We ran r2SCAN+rVV10 on Si(PO4)(OH) (C2/c) and found that its V/N is 9.0 Å³/atom.
We ran r2SCAN on Na2PtO2 (Immm) and found that its V/N is 13.5 Å³/atom. In the lab, Na2PtO2 (Immm) shows a volume of 13.71 Å³/atom (diffraction).
We ran r2SCAN on BiGa(BO3)2 (C2) and found that its V/N is 13.2 Å³/atom.
When Be2Al2S5 (C2) is calculated with r2SCAN, the V/N is 18.3 Å³/atom.
When ScIrGa (Pnma) is calculated with PBE, the V/N is 17.3 Å³/atom.
When Li4Ni3Zn3 (R3m) is calculated with r2SCAN, the V/N is 12.1 Å³/atom.
We ran r2SCAN+rVV10 on SbPo (Fm-3m) and found that its V/N is 33.0 Å³/atom.
We ran r2SCAN on Rb2CdIn4As (P4mm) and found that its V/N is 31.0 Å³/atom.
We ran HSE06 on Cs2TlAlH6 (Fm-3m) and found that its V/N is 17.4 Å³/atom.
We ran LDA on RhAu3Cd4 (P4/mmm) and found that its V/N is 17.1 Å³/atom.
We ran r2SCAN on YAgAl3 (I-4m2) and found that its V/N is 19.6 Å³/atom.
We ran r2SCAN on LaTcAsO (P4/nmm) and found that its V/N is 18.5 Å³/atom.